Task: estimate the r2SCAN result for ordered PbHf0.5Ti0.5O3 (space group Imm2) (pressure: 12 GPa).
Answer: volume 13 Å³ per atom

Q: What does PBEsol give for fcc Li?
A: The volume is 20 Å³ per atom.
Measurements on Li (Fm-3m) find a volume of 21.35 Å³/atom (diffraction).

Task: estimate the MACE-MPA-0 (machine-learned potential) result for LiFeHf2O6 (space group R3).
Answer: volume 12 Å³ per atom

Task: estimate the TPSSh result for wurtzite GaAs (space group P6_3mc) ((11-20) biaxial strain, ε = -3%).
Answer: volume 22 Å³ per atom
Experimentally, unstrained GaAs (F-43m) has a volume of 22.59 Å³/atom (diffraction).

Task: estimate the vdW-DF3-opt2 result for CuInSSe (space group I2_12_12_1) (-2.25% uniaxial strain parallel to [001]).
Answer: volume 23 Å³ per atom

Task: estimate the PBEsol result for CrGe (space group P2_13) ((001) biaxial strain, ε = +0.5%).
Answer: volume 13 Å³ per atom

Task: estimate the PBEsol result for V5Si (space group Cmmm) (pressure: 4.5 GPa).
Answer: volume 12 Å³ per atom

Q: What does PBEsol give for RbAgSe (space group P4/nmm)?
A: The volume is 27 Å³ per atom.